Relaxed structures from a DFT study of Bi on Nb's site in LiNbO3 (R3c)

They can include metastable forms and reference structures, such as a clean host or a free molecule. Learned potentials proposed many of the starting structures, and made any amorphous part.

A periodic cell (BiLi38Nb37O114, charge -1, atomic moments summing to 0.9 μB), relaxed in r2SCAN with forces of up to 0.13 eV/Å left:
190
Lattice="7.7065 10.3818 4.6279 12.8441 -1.4831 -4.6279 -5.1376 11.8649 -4.6279" pbc="T T T"
O 8.465 8.914 -7.743
O 6.058 10.46 -7.745
O 8.6 11.773 -7.743
Li 5.127 8.862 -6.919
Li 10.314 8.906 -6.918
Li 7.682 13.376 -6.919
Nb 10.273 5.939 -6.233
Nb 2.579 10.382 -6.234
Bi 7.707 10.382 -6.214
Nb 10.274 14.824 -6.234
O 12.164 3.024 -5.363
O 9.274 4.571 -5.362
O 6.792 5.74 -5.36
O 11.951 5.751 -5.364
O 1.576 9.026 -5.363
O -0.892 10.204 -5.364
O 1.894 11.932 -5.362
O 12.187 11.91 -5.359
O 4.146 13.498 -5.359
O 11.958 14.644 -5.362
O 9.6 16.372 -5.363
O 11.854 17.92 -5.363
O 4.374 7.424 -5.341
O 9.594 7.464 -5.348
O 6.579 8.784 -5.344
O 11.937 8.974 -5.341
O 4.239 10.209 -5.348
O 9.655 10.204 -5.343
O 6.888 12.159 -5.344
O 9.292 13.474 -5.348
O 6.815 14.75 -5.341
Li 10.278 2.978 -4.617
Li 2.548 7.42 -4.6
Li 7.698 7.373 -4.608
Li 12.854 7.395 -4.6
Li 0.011 11.86 -4.617
Li 5.108 11.896 -4.608
Li 10.318 11.878 -4.609
Li 7.723 16.333 -4.6
Li 12.836 16.31 -4.617
Nb 10.258 0.022 -3.928
Nb 7.705 4.451 -3.923
Nb 12.86 4.455 -3.931
Nb -0.001 8.884 -3.931
Nb 5.173 8.886 -3.914
Nb 10.269 8.934 -3.914
Nb 2.573 13.35 -3.923
Nb 7.68 13.325 -3.914
Nb 12.845 13.345 -3.923
Nb -2.54 13.353 -3.927
Nb 10.264 17.807 -3.931
Nb 15.405 17.771 -3.927
O 8.581 -0.161 -3.051
O 10.95 1.559 -3.051
O 11.173 4.281 -3.061
O 8.381 6.003 -3.054
O 13.548 5.987 -3.052
O 0.982 7.523 -3.052
O 11.311 7.529 -3.056
O 3.435 8.689 -3.055
O 8.589 8.731 -3.053
O 0.692 10.433 -3.061
O 5.838 10.444 -3.054
O -1.553 11.986 -3.051
O 3.58 11.989 -3.055
O 8.697 11.971 -3.054
O 11.163 13.154 -3.054
O -1.86 14.898 -3.051
O 8.379 14.93 -3.056
O 11.261 16.434 -3.061
O 16.403 16.411 -3.051
O 8.595 17.637 -3.051
O 13.728 17.601 -3.051
O 5.835 1.544 -3.041
O 3.564 3.079 -3.048
O 8.693 3.1 -3.049
O 13.846 3.086 -3.049
O 6.024 4.274 -3.044
O 3.25 5.963 -3.031
O 6.097 7.513 -2.972
O -1.679 8.716 -3.049
O 13.764 8.731 -3.031
O 10.999 10.421 -2.972
O 16.106 10.445 -3.048
O 13.841 11.978 -3.045
O 0.909 13.171 -3.049
O 6.029 13.213 -2.972
O 16.299 13.18 -3.042
O 3.261 14.895 -3.044
O 13.523 14.875 -3.048
O 0.991 16.424 -3.042
O 6.111 16.453 -3.031
O 3.456 17.624 -3.048
O 10.958 19.345 -3.049
Li 7.717 1.497 -2.298
Li 0.006 5.93 -2.303
Li 5.129 5.92 -2.282
Li 15.416 5.937 -2.303
Li 10.28 5.95 -2.324
Li 2.584 10.371 -2.324
Li 7.708 10.382 -2.276
Li 12.863 10.38 -2.283
Li 0.009 14.818 -2.299
Li 5.134 14.847 -2.283
Li 10.261 14.826 -2.324
Li 15.4 14.833 -2.298
Li 7.704 19.279 -2.303
Nb 0.013 2.968 -1.604
Nb 5.146 2.973 -1.612
Nb 10.295 2.992 -1.599
Nb 2.585 7.435 -1.622
Nb 7.7 7.409 -1.598
Nb 12.822 7.418 -1.622
Nb 17.976 7.424 -1.604
Nb 0.015 11.837 -1.599
Nb 5.138 11.875 -1.598
Nb 10.287 11.861 -1.598
Nb 15.406 11.867 -1.612
Nb 2.574 16.306 -1.612
Nb 7.718 16.293 -1.621
Nb 12.815 16.317 -1.599
Nb 5.136 20.753 -1.604
O 1.698 2.801 -0.753
O 17.279 8.967 -0.753
O 4.148 19.378 -0.753
O 1.896 0.058 -0.741
O 4.159 1.601 -0.743
O 6.818 2.799 -0.728
O 4.461 4.511 -0.731
O 9.575 4.534 -0.743
O 6.731 6.045 -0.707
O 1.573 6.062 -0.743
O 11.853 6.053 -0.728
O 4.246 7.229 -0.723
O 14.519 7.23 -0.744
O 9.39 7.254 -0.739
O 1.888 8.958 -0.728
O 7.027 8.958 -0.724
O 12.172 8.96 -0.722
O 4.159 10.491 -0.738
O 9.283 10.504 -0.725
O 14.417 10.505 -0.732
O 19.555 10.51 -0.742
O 1.711 11.691 -0.744
O 6.817 11.685 -0.725
O 11.953 11.705 -0.707
O 17.089 11.699 -0.744
O 4.442 13.398 -0.707
O 9.577 13.402 -0.738
O 14.723 13.403 -0.728
O 1.586 14.946 -0.729
O 11.84 14.922 -0.744
O 6.709 14.957 -0.723
O 4.249 16.131 -0.732
O 9.386 16.137 -0.728
O 1.878 17.847 -0.743
O 7.034 17.856 -0.743
O 1.675 20.578 -0.742
Li 7.712 4.45 0.016
Li 2.573 4.463 0.002
Li 5.141 8.893 0.013
Li 10.282 8.904 0.013
Li 15.402 8.895 0.002
Li 2.569 13.347 0.016
Li 7.702 13.35 0.013
Li 12.845 13.352 0.016
Li 5.15 17.79 0.002
Nb 5.139 5.931 0.719
Nb 10.27 5.938 0.702
Nb 2.579 10.385 0.701
Nb 7.708 10.382 0.712
Nb 12.847 10.382 0.718
Nb 5.138 14.832 0.719
Nb 10.276 14.822 0.701
O 3.464 5.763 1.585
O 5.827 7.473 1.582
O 10.961 7.483 1.571
O 3.572 9.015 1.571
O 8.697 9.017 1.584
O 13.831 9.017 1.584
O 6.031 10.21 1.585
O 11.168 10.208 1.582
O 8.397 11.921 1.584
O 6.13 13.466 1.581
O 8.593 14.649 1.571
O 5.83 16.368 1.585
Li 7.704 7.415 2.326
Li 5.141 11.87 2.325
Li 10.281 11.863 2.326
Li 7.705 10.381 4.621

A periodic cell (BiLi38Nb37O114, charge +1, atomic moments summing to 0.8 μB), relaxed in r2SCAN:
190
Lattice="7.7065 10.3818 4.6279 12.8441 -1.4831 -4.6279 -5.1376 11.8649 -4.6279" pbc="T T T"
O 8.496 8.914 -7.755
O 6.09 10.432 -7.719
O 8.566 11.764 -7.687
Li 7.736 13.452 -6.988
Li 5.105 8.86 -6.912
Li 10.347 8.877 -6.922
Bi 7.738 10.314 -6.379
Nb 10.276 5.938 -6.231
Nb 2.564 10.379 -6.231
Nb 10.27 14.832 -6.229
O 12.158 3.024 -5.352
O 9.286 4.57 -5.352
O 4.455 7.464 -5.35
O 9.586 7.478 -5.36
O 6.674 8.893 -5.37
O 1.576 9.019 -5.351
O 11.87 9.014 -5.355
O -0.891 10.209 -5.352
O 4.236 10.2 -5.355
O 9.505 10.238 -5.352
O 1.883 11.925 -5.352
O 12.17 11.926 -5.352
O 4.125 13.464 -5.358
O 9.252 13.46 -5.368
O 6.814 14.568 -5.377
O 11.945 14.644 -5.353
O 11.848 17.911 -5.358
O 6.817 5.738 -5.35
O 11.948 5.759 -5.348
O 6.857 11.956 -5.278
O 9.584 16.363 -5.345
Li 10.28 2.984 -4.645
Li 2.577 7.423 -4.605
Li 7.714 7.393 -4.611
Li 12.847 7.419 -4.609
Li 0.007 11.856 -4.624
Li 5.014 11.867 -4.563
Li 10.279 11.887 -4.621
Li 7.701 16.337 -4.611
Li 12.822 16.3 -4.627
Nb 15.395 17.729 -3.962
Nb 10.248 0.014 -3.945
Nb 7.708 4.453 -3.928
Nb 12.848 4.463 -3.927
Nb 0.008 8.908 -3.911
Nb 5.154 8.902 -3.922
Nb 10.263 8.911 -3.916
Nb 12.842 13.345 -3.916
Nb -2.527 13.353 -3.941
Nb 2.548 13.351 -3.918
Nb 7.729 13.41 -3.868
Nb 10.271 17.802 -3.918
O 8.717 3.071 -3.052
O 13.862 3.107 -3.055
O 5.848 10.474 -3.085
O 3.57 11.999 -3.051
O 8.68 11.981 -3.06
O 6.152 16.434 -3.052
O 16.405 16.413 -3.051
O 8.596 -0.173 -3.044
O 5.818 1.541 -3.04
O 10.987 1.491 -3.021
O 3.561 3.089 -3.039
O 11.182 4.248 -3.031
O 6.037 4.269 -3.038
O 3.255 5.991 -3.043
O 8.394 5.98 -3.037
O 13.532 5.996 -3.047
O 0.997 7.544 -3.04
O 6.127 7.536 -3.025
O 11.278 7.542 -3.048
O -1.668 8.712 -3.036
O 3.472 8.723 -3.044
O 8.596 8.719 -3.04
O 13.748 8.722 -3.042
O 10.965 10.441 -3.028
O 16.106 10.44 -3.044
O 0.688 10.453 -3.041
O -1.579 11.993 -3.043
O 13.839 11.985 -3.035
O 0.884 13.179 -3.038
O 6.047 13.213 -3.008
O 11.162 13.17 -3.047
O 16.311 13.17 -3.037
O -1.881 14.883 -3.039
O 3.256 14.893 -3.045
O 8.432 14.928 -3.027
O 13.529 14.889 -3.044
O 0.993 16.431 -3.04
O 11.278 16.444 -3.039
O 3.472 17.615 -3.046
O 8.602 17.632 -3.032
O 13.753 17.616 -3.043
O 10.953 19.342 -3.041
Li 7.687 1.474 -2.304
Li 0.008 5.938 -2.306
Li 5.133 5.94 -2.303
Li 10.292 5.941 -2.307
Li 15.41 5.936 -2.305
Li 2.582 10.383 -2.307
Li 7.712 10.383 -2.29
Li 12.844 10.372 -2.306
Li -0.003 14.836 -2.289
Li 10.296 14.841 -2.281
Li 15.414 14.818 -2.302
Li 5.147 14.851 -2.297
Li 7.708 19.29 -2.298
Nb -0.001 2.97 -1.604
Nb 5.14 2.979 -1.614
Nb 10.236 2.956 -1.62
Nb 2.577 7.421 -1.606
Nb 7.704 7.413 -1.597
Nb 12.839 7.42 -1.611
Nb 17.978 7.405 -1.61
Nb 0.012 11.864 -1.59
Nb 5.145 11.88 -1.601
Nb 10.281 11.864 -1.605
Nb 15.406 11.857 -1.612
Nb 2.581 16.289 -1.619
Nb 7.708 16.341 -1.583
Nb 12.841 16.305 -1.601
Nb 5.141 20.76 -1.603
O 1.891 0.064 -0.738
O 4.143 1.609 -0.721
O 1.673 2.793 -0.721
O 6.812 2.793 -0.728
O 4.451 4.507 -0.728
O 9.608 4.485 -0.717
O 6.718 6.048 -0.722
O 11.849 6.05 -0.738
O 1.574 6.059 -0.736
O 4.248 7.233 -0.725
O 9.387 7.226 -0.729
O 14.518 7.23 -0.731
O 17.295 8.947 -0.73
O 1.893 8.965 -0.733
O 7.025 8.96 -0.733
O 12.164 8.96 -0.729
O 4.157 10.504 -0.74
O 9.28 10.506 -0.736
O 14.422 10.501 -0.728
O 19.55 10.502 -0.746
O 1.691 11.697 -0.726
O 6.819 11.688 -0.731
O 11.947 11.693 -0.721
O 17.095 11.683 -0.72
O 4.456 13.41 -0.722
O 9.593 13.414 -0.736
O 14.737 13.397 -0.725
O 11.853 14.947 -0.728
O 1.582 14.951 -0.724
O 6.722 14.964 -0.725
O 4.25 16.136 -0.731
O 9.386 16.149 -0.716
O 1.883 17.848 -0.74
O 7.015 17.872 -0.72
O 4.155 19.386 -0.746
O 1.678 20.566 -0.748
Li 2.559 4.46 0.004
Li 7.706 4.455 0.019
Li 5.142 8.899 0.008
Li 10.271 8.902 0.005
Li 15.404 8.885 0.003
Li 2.579 13.348 0.018
Li 12.844 13.343 0.012
Li 7.71 13.35 0.014
Li 5.147 17.797 0.013
Nb 5.137 5.929 0.714
Nb 10.287 5.941 0.713
Nb 2.577 10.379 0.706
Nb 7.708 10.384 0.709
Nb 12.841 10.379 0.713
Nb 5.143 14.836 0.716
Nb 10.269 14.833 0.713
O 3.465 5.751 1.599
O 5.823 7.472 1.579
O 10.971 7.478 1.583
O 3.567 9.013 1.577
O 8.705 9.021 1.581
O 13.836 9.021 1.588
O 6.034 10.201 1.584
O 11.168 10.202 1.585
O 8.391 11.925 1.585
O 6.134 13.469 1.582
O 8.596 14.656 1.587
O 5.828 16.374 1.592
Li 7.71 7.416 2.295
Li 5.148 11.862 2.304
Li 10.271 11.861 2.307
Li 7.703 10.372 4.491

A periodic cell (BiLi38Nb37O114, charge +3, atomic moments summing to 0.9 μB), relaxed in r2SCAN with forces of up to 0.12 eV/Å left:
190
Lattice="7.7065 10.3818 4.6279 12.8441 -1.4831 -4.6279 -5.1376 11.8649 -4.6279" pbc="T T T"
O 8.707 11.151 -7.906
O 8.69 9.789 -7.802
O 6.122 10.482 -7.57
Li 5.121 8.826 -6.959
Li 10.439 8.951 -6.871
Li 7.615 13.552 -6.781
Nb 10.283 5.989 -6.272
Nb 2.621 10.326 -6.265
Nb 10.243 14.812 -6.249
Bi 7.484 10.385 -5.941
O 12.146 3.034 -5.367
O 9.276 4.595 -5.392
O 6.809 5.737 -5.387
O 11.926 5.776 -5.356
O 9.572 7.528 -5.406
O 6.618 8.685 -5.38
O 11.839 9.04 -5.369
O -0.858 10.192 -5.374
O 4.286 10.184 -5.362
O 9.452 10.257 -5.389
O 1.926 11.914 -5.379
O 12.168 11.913 -5.371
O 6.835 12.19 -5.39
O 9.22 13.441 -5.402
O 4.148 13.48 -5.38
O 11.921 14.591 -5.386
O 11.854 17.896 -5.367
O 4.4 7.434 -5.334
O 1.602 9.018 -5.35
O 6.795 14.722 -5.334
O 9.596 16.352 -5.349
Li 10.283 2.971 -4.639
Li 7.737 7.328 -4.604
Li 2.546 7.384 -4.597
Li 12.842 7.436 -4.632
Li 0.109 11.757 -4.646
Li 5.069 11.91 -4.566
Li 10.286 11.899 -4.64
Li 12.682 16.218 -4.634
Li 7.705 16.346 -4.609
Nb -2.23 13.358 -4.196
Nb 15.239 17.503 -4.219
Nb 7.783 4.458 -3.989
Nb 2.549 13.264 -3.995
Nb 10.308 0.025 -3.908
Nb 12.824 4.466 -3.919
Nb 0.027 8.89 -3.916
Nb 5.089 8.854 -3.875
Nb 10.266 8.891 -3.902
Nb 12.842 13.327 -3.916
Nb 7.72 13.392 -3.869
Nb 10.255 17.786 -3.93
O 5.861 1.555 -3.098
O 10.982 1.561 -3.051
O 8.706 3.094 -3.065
O 6.042 4.314 -3.085
O 11.144 4.28 -3.051
O 8.388 6.003 -3.072
O 8.567 8.735 -3.075
O 13.747 8.711 -3.052
O 0.709 10.442 -3.056
O 5.855 10.427 -3.113
O 10.957 10.435 -3.053
O -1.504 11.986 -3.1
O 3.579 11.979 -3.068
O 8.671 11.972 -3.077
O 0.918 13.185 -3.055
O 11.153 13.162 -3.065
O -1.93 14.836 -3.066
O 3.308 14.851 -3.077
O 13.518 14.883 -3.072
O 0.999 16.393 -3.076
O 11.278 16.433 -3.065
O 16.391 16.519 -3.076
O 13.746 17.632 -3.067
O 10.976 19.33 -3.05
O 8.636 -0.186 -3.045
O 3.567 3.065 -3.039
O 13.812 3.088 -3.047
O 3.243 5.975 -3.032
O 13.53 5.985 -3.042
O 0.981 7.52 -3.034
O 6.084 7.512 -2.994
O 11.263 7.534 -3.047
O -1.668 8.75 -3.046
O 3.417 8.713 -3.023
O 16.114 10.43 -3.046
O 13.839 11.975 -3.042
O 6.041 13.193 -3.009
O 16.306 13.165 -3.048
O 8.42 14.93 -3.032
O 6.134 16.44 -3.038
O 3.457 17.616 -3.03
O 8.602 17.631 -3.033
Li 7.742 1.458 -2.353
Li -0.012 5.927 -2.311
Li 15.412 5.916 -2.32
Li 5.117 5.966 -2.298
Li 10.274 5.952 -2.3
Li 2.571 10.372 -2.283
Li 7.707 10.378 -2.269
Li 12.848 10.368 -2.318
Li -0.025 14.832 -2.276
Li 5.207 14.81 -2.3
Li 10.292 14.833 -2.294
Li 15.405 14.827 -2.319
Li 7.726 19.287 -2.311
Nb 5.264 3.089 -1.738
Nb 2.633 16.11 -1.74
Nb 0.011 2.996 -1.606
Nb 10.265 2.997 -1.596
Nb 2.551 7.394 -1.583
Nb 7.699 7.414 -1.606
Nb 12.851 7.41 -1.605
Nb 17.951 7.404 -1.614
Nb 0.022 11.869 -1.605
Nb 5.141 11.864 -1.607
Nb 10.289 11.861 -1.617
Nb 15.432 11.853 -1.613
Nb 7.711 16.328 -1.585
Nb 12.833 16.315 -1.606
Nb 5.196 20.729 -1.649
O 1.993 0.121 -0.893
O 4.326 1.551 -0.805
O 6.852 2.804 -0.755
O 12.185 8.956 -0.751
O 1.754 17.726 -0.781
O 1.658 2.765 -0.657
O 4.458 4.476 -0.745
O 9.563 4.528 -0.729
O 1.546 6.037 -0.726
O 6.713 6.049 -0.726
O 11.842 6.059 -0.729
O 4.229 7.206 -0.713
O 9.372 7.243 -0.728
O 14.534 7.222 -0.733
O 1.884 8.945 -0.715
O 17.342 8.937 -0.693
O 7.014 8.951 -0.732
O 4.156 10.489 -0.745
O 9.279 10.502 -0.748
O 14.442 10.486 -0.75
O 19.573 10.501 -0.723
O 1.697 11.68 -0.733
O 6.817 11.68 -0.744
O 11.953 11.681 -0.747
O 17.101 11.669 -0.709
O 4.461 13.398 -0.726
O 9.592 13.397 -0.735
O 14.746 13.4 -0.743
O 1.581 14.91 -0.748
O 11.853 14.94 -0.738
O 6.705 14.963 -0.724
O 4.223 16.147 -0.728
O 9.378 16.133 -0.711
O 7.025 17.873 -0.724
O 4.122 19.477 -0.661
O 1.695 20.569 -0.707
Li 12.858 13.328 -0.072
Li 2.53 4.462 0.026
Li 7.697 4.469 -0.038
Li 5.137 8.88 0.003
Li 10.291 8.91 -0.022
Li 15.437 8.892 0.002
Li 2.583 13.324 0.035
Li 7.711 13.345 0.003
Li 5.154 17.822 0.018
Nb 5.132 5.912 0.714
Nb 10.271 5.916 0.704
Nb 2.572 10.379 0.704
Nb 7.707 10.383 0.687
Nb 12.892 10.375 0.692
Nb 5.145 14.832 0.719
Nb 10.29 14.815 0.708
O 11.204 10.168 1.529
O 3.452 5.711 1.58
O 5.822 7.449 1.588
O 10.961 7.467 1.585
O 3.582 9.019 1.595
O 8.71 9.03 1.576
O 13.872 9.017 1.585
O 6.058 10.187 1.615
O 8.376 11.917 1.59
O 6.131 13.478 1.6
O 8.609 14.633 1.598
O 5.796 16.399 1.574
Li 7.717 7.434 2.078
Li 10.278 11.801 2.116
Li 5.158 11.853 2.328
Li 7.759 10.381 4.039

A periodic cell (BiLi16Nb15O48, charge +4), relaxed in HSE06 with forces of up to 0.13 eV/Å left:
80
Lattice="-5.1376 -8.8986 0 -10.2753 0 0 -5.1376 -2.9662 -9.2559" pbc="T T T"
Li -12.819 -7.415 -9.242
Li -7.737 -7.369 -9.195
O -9.696 -9.711 -8.875
Nb -17.624 -10.494 -8.77
Nb -15.433 -6.014 -8.564
Nb -12.898 -10.382 -8.491
Nb -10.307 -5.948 -8.547
O -17.472 -9.01 -7.688
O -12.227 -8.865 -7.675
O -9.277 -7.224 -7.665
O -11.927 -6.171 -7.669
O -6.769 -6.222 -7.68
O -14.762 -4.37 -7.72
O -9.654 -4.401 -7.699
O -6.678 -2.838 -7.656
O -14.477 -10.61 -7.631
O -14.42 -7.258 -7.646
O -11.845 -2.879 -7.618
Li -7.786 -4.588 -7.083
Li -12.878 -4.507 -6.989
Li -15.442 -8.897 -6.892
Li -10.391 -8.729 -6.865
Nb -7.77 -7.478 -6.226
Nb -12.864 -7.425 -6.229
Bi -5.219 -3.136 -6.175
Nb -10.311 -3.022 -6.241
O -10.98 -10.292 -5.401
O -8.766 -8.796 -5.378
O -16.384 -7.744 -5.4
O -13.651 -3.159 -5.391
O -8.605 -3.226 -5.361
O -16.013 -10.424 -5.346
O -13.874 -8.72 -5.343
O -11.24 -7.657 -5.345
O -8.396 -5.977 -5.334
O -13.484 -5.889 -5.345
O -6.198 -4.599 -5.254
O -11.231 -4.358 -5.291
Li -15.377 -6.152 -4.918
Li -17.987 -10.384 -4.689
Li -12.871 -10.323 -4.662
Li -10.258 -6.068 -4.708
Nb -12.738 -4.472 -3.964
Nb -7.775 -4.388 -4.027
Nb -10.295 -8.954 -3.925
Nb -15.426 -8.923 -3.924
O -11.937 -9.181 -3.056
O -6.783 -9.152 -3.065
O -9.703 -7.382 -3.056
O -14.833 -7.342 -3.082
O -9.394 -4.677 -3.033
O -4.242 -4.612 -3.04
O -12.207 -2.961 -3.037
O -7.084 -3.002 -3.044
O -9.268 -1.308 -3.026
O -4.136 -1.303 -3.008
O -6.86 -5.867 -2.949
O -11.918 -5.781 -2.941
Li -12.889 -7.5 -2.676
Li -7.857 -7.582 -2.491
Li -10.276 -2.911 -2.332
Li -5.127 -2.841 -2.267
Nb -5.296 -5.715 -1.98
Nb -10.136 -5.866 -1.693
Nb -7.72 -1.513 -1.603
Nb -2.535 -1.528 -1.629
O -5.784 -4.415 -0.759
O -11.186 -1.808 -0.759
O -13.473 -8.869 -0.673
O -8.133 -8.798 -0.742
O -11.124 -7.353 -0.708
O -8.569 -6.196 -0.732
O -10.896 -4.508 -0.67
O -8.713 -2.817 -0.728
O -3.589 -2.758 -0.723
O -6.076 -1.716 -0.746
O -13.922 -6.179 -0.57
O -5.618 -7.24 -0.44
Li -10.261 -0.247 -0.135
Li -4.922 -0.179 -0.147

A periodic cell (BiLi16Nb15O48, charge +3, net moment 1 μB), relaxed in HSE06 with forces of up to 0.17 eV/Å left:
80
Lattice="-5.1376 -8.8986 0 -10.2753 0 0 -5.1376 -2.9662 -9.2559" pbc="T T T"
Li -7.914 -7.485 -9.224
Li -12.815 -7.372 -9.203
Li -10.138 -3.069 -9.239
Nb -17.638 -10.37 -8.778
Nb -15.591 -6.245 -8.818
Nb -12.798 -10.362 -8.49
Nb -10.292 -5.913 -8.52
O -19.514 -11.146 -7.888
O -14.412 -3.558 -7.797
O -17.384 -8.911 -7.683
O -12.224 -8.829 -7.652
O -9.279 -7.241 -7.657
O -14.422 -7.147 -7.687
O -6.772 -6.157 -7.665
O -11.765 -2.788 -7.694
O -14.431 -10.594 -7.643
O -11.92 -6.121 -7.638
O -9.632 -4.409 -7.648
O -6.697 -2.829 -7.519
Li -7.75 -4.534 -6.977
Li -15.395 -8.898 -6.887
Li -10.403 -8.644 -6.791
Li -12.649 -4.379 -6.843
Nb -7.75 -7.42 -6.213
Nb -12.89 -7.333 -6.209
Nb -10.239 -2.957 -6.208
Bi -5.345 -2.97 -5.944
O -8.771 -8.764 -5.395
O -13.892 -8.66 -5.361
O -13.527 -5.811 -5.352
O -16.027 -10.338 -5.347
O -11.1 -10.099 -5.349
O -16.397 -7.665 -5.339
O -11.26 -7.554 -5.318
O -8.406 -5.938 -5.299
O -6.217 -4.61 -5.308
O -11.3 -4.235 -5.331
O -8.615 -3.203 -5.322
O -13.74 -3.101 -5.299
Li -10.341 -5.897 -4.809
Li -17.954 -10.355 -4.658
Li -12.959 -10.294 -4.613
Li -15.387 -6.045 -4.597
Nb -15.436 -8.892 -3.934
Nb -10.275 -8.909 -3.897
Nb -12.847 -4.47 -3.853
Nb -7.703 -4.499 -3.885
O -7.033 -2.955 -3.076
O -9.242 -1.29 -3.064
O -6.764 -9.16 -3.006
O -11.879 -9.106 -3.024
O -14.831 -7.372 -3.021
O -9.537 -7.347 -3.039
O -11.847 -5.799 -3.028
O -4.217 -4.682 -2.984
O -9.4 -4.606 -2.991
O -12.208 -2.944 -2.99
O -4.153 -1.303 -3.021
O -6.775 -5.779 -2.93
Li -10.283 -2.865 -2.577
Li -12.9 -7.478 -2.489
Li -7.595 -7.505 -2.276
Li -5.122 -2.991 -2.232
Nb -10.093 -5.998 -1.791
Nb -5.144 -5.924 -1.563
Nb -7.685 -1.524 -1.62
Nb -2.58 -1.504 -1.578
O -13.388 -8.838 -0.854
O -11.124 -7.334 -0.774
O -8.28 -8.871 -0.685
O -6.137 -7.269 -0.681
O -8.638 -6.132 -0.684
O -11.053 -4.569 -0.699
O -5.772 -4.423 -0.681
O -8.767 -2.762 -0.696
O -3.585 -2.802 -0.709
O -11.19 -1.719 -0.675
O -6.062 -1.737 -0.72
Li -15.377 -8.909 -0.618
O -13.806 -6.227 -0.645

A periodic cell (BiLi16Nb15O48, charge +2), relaxed in HSE06 with forces of up to 0.13 eV/Å left:
80
Lattice="-5.1376 -8.8986 0 -10.2753 0 0 -5.1376 -2.9662 -9.2559" pbc="T T T"
Li -7.881 -7.483 -9.236
Li -12.825 -7.378 -9.225
Li -10.179 -3.036 -9.234
Nb -15.564 -6.16 -8.8
Nb -17.733 -10.416 -8.715
Nb -12.829 -10.353 -8.494
Nb -10.29 -5.903 -8.526
O -19.552 -11.225 -7.915
O -14.447 -3.824 -7.765
O -17.424 -8.929 -7.667
O -12.236 -8.818 -7.656
O -9.277 -7.232 -7.661
O -14.411 -7.099 -7.674
O -6.769 -6.143 -7.664
O -11.752 -2.811 -7.686
O -14.46 -10.577 -7.641
O -11.908 -6.112 -7.634
O -9.621 -4.403 -7.65
O -6.742 -2.814 -7.554
Li -7.738 -4.501 -6.951
Li -15.412 -8.895 -6.894
Li -12.726 -4.357 -6.858
Li -10.407 -8.652 -6.801
Nb -7.743 -7.407 -6.219
Nb -12.887 -7.326 -6.211
Nb -10.249 -2.963 -6.2
Bi -5.224 -2.984 -6.089
O -11.027 -10.149 -5.386
O -13.888 -8.659 -5.369
O -8.755 -8.742 -5.38
O -16.387 -7.658 -5.353
O -16.03 -10.338 -5.344
O -11.252 -7.563 -5.322
O -8.395 -5.924 -5.311
O -13.52 -5.816 -5.332
O -6.193 -4.535 -5.319
O -11.277 -4.251 -5.32
O -8.615 -3.194 -5.322
O -13.69 -3.092 -5.238
Li -10.328 -5.903 -4.754
Li -17.946 -10.337 -4.651
Li -12.913 -10.314 -4.66
Li -15.403 -6.015 -4.598
Nb -15.426 -8.891 -3.922
Nb -10.279 -8.929 -3.922
Nb -7.686 -4.474 -3.899
Nb -12.858 -4.43 -3.851
O -11.891 -9.117 -3.054
O -7.03 -2.946 -3.066
O -9.243 -1.3 -3.078
O -6.775 -9.14 -3.028
O -14.82 -7.362 -3.031
O -9.579 -7.362 -3.03
O -11.848 -5.781 -3.016
O -6.756 -5.774 -2.961
O -4.209 -4.67 -2.973
O -9.375 -4.637 -2.999
O -12.185 -2.936 -2.966
O -4.147 -1.3 -3.018
Li -10.259 -2.89 -2.528
Li -12.89 -7.465 -2.448
Li -7.625 -7.478 -2.292
Li -5.125 -2.987 -2.247
Nb -10.151 -5.998 -1.771
Nb -5.161 -5.932 -1.56
Nb -7.687 -1.52 -1.631
Nb -2.584 -1.481 -1.584
O -13.394 -8.843 -0.868
O -8.313 -8.855 -0.697
O -11.201 -7.297 -0.747
O -6.172 -7.253 -0.693
O -8.669 -6.13 -0.69
O -11.012 -4.502 -0.688
O -5.777 -4.413 -0.689
O -8.752 -2.786 -0.743
O -3.578 -2.79 -0.712
O -11.194 -1.683 -0.69
O -6.061 -1.722 -0.723
O -13.835 -6.22 -0.635
Li -15.389 -8.895 -0.273
